Formula, Symmetry, experiment, Method, Bulk modulus B [GPa]
triclinic CaMgP2Te5Se, "P1, triclinic", -, MACE-MPA-0+D3(BJ) (machine-learned potential), 23
cubic intermetallic ScAgCuIn, "F-43m, cubic", -, PET-MAD-S 1.6 (machine-learned potential), 84
monoclinic magnesium beryllium zinc telluride MgBeZn2Te4, "Pm, monoclinic", -, r²SCAN, 48
cubic La4As3N, "Pm-3m, cubic", -, GGA-PBEsol, 78
orthorhombic indium vanadium oxide InVO4, "Cmcm, orthorhombic", "bulk modulus 69 GPa (powder, synchrotron X-ray diffraction in a diamond-anvil cell)", r²SCAN, 88
cubic intermetallic ZrAuGa, "F-43m, cubic", -, PET-OMat-S (machine-learned potential), 120
tetragonal lanthanum platinum silver silicide La2Pt3AgSi4, "P-4m2, tetragonal", -, vdW-DF-cx, 144
orthorhombic magnesium zinc selenide MgZnSe2, "Pmc2_1, orthorhombic", -, GGA-PBEsol, 55
HfSe2, C2/m, -, r2SCAN+D3(BJ), 34
WMo2CrN4, P-6m2, -, GGA-PBEsol, 377
orthorhombic intermetallic Pd3Au4, "Immm, orthorhombic", -, EAM (force field), 175
BaCu2Al, C2/m, -, GGA-PBEsol, 55
rhombohedral cesium potassium indium fluoride CsKIn2F6, "R3, rhombohedral", -, vdW-DF, 30
Dy2IrRu3Si4, C222, -, PET-OMat-S (machine-learned potential), 161
tetragonal intermetallic FeRhNi2, "P4/mmm, tetragonal", -, GGA-PBEsol, 231
tetragonal intermetallic TiNi4, "I4/m, tetragonal", -, SevenNet-l3i5 (machine-learned potential), 199
orthorhombic intermetallic Fe3PtNi2, "Pmma, orthorhombic", -, MACE-MPA-0 (machine-learned potential), 185
monoclinic cadmium tin zinc oxide CdSnZnO3, "P2_1/m, monoclinic", -, GGA-PBEsol, 74
rhombohedral potassium cadmium zinc arsenide KCd2Zn2As3, "R-3m, rhombohedral", -, PET-MAD-S 1.6 (machine-learned potential), 43
cubic zirconium zinc oxide Zr3Zn2O, "P4_132, cubic", -, MACE-MPA-0 (machine-learned potential), 126
orthorhombic intermetallic ZrPt6Zn5, "Cmmm, orthorhombic", -, PET-OMAD-S (machine-learned potential), 184
Sr4CaCdPNBi2, P4mm, -, LDA, 45
Y3BiC6N12, R3, -, MACE-MPA-0 (machine-learned potential), 84
Sc3Ru2Cu, P4/mmm, -, GGA-PBEsol, 130
cubic calcium yttrium selenide CaY6Se8, "Fm-3m, cubic", -, GGA-PBEsol, 73
orthorhombic titanium cobalt nickel germanide Ti2Co3NiGe4, "C222, orthorhombic", -, PET-OMat-S (machine-learned potential), 148
monoclinic SiC3N4, "Pm, monoclinic", -, PET-MAD-S 1.6 (machine-learned potential), 265
rhombohedral Ti2CAs, "R-3m, rhombohedral", -, GGA-PBEsol, 172
tetragonal lanthanum lead oxide LaPbO, "P4/nmm, tetragonal", -, r²SCAN, 62
tetragonal BSiGeP, "P-4, tetragonal", -, PET-OMat-S (machine-learned potential), 107
GaAl3P2Sb2, Cm, -, GGA-PBEsol, 66
tetragonal intermetallic WPt12Cu3, "P4/mmm, tetragonal", -, HSE, 253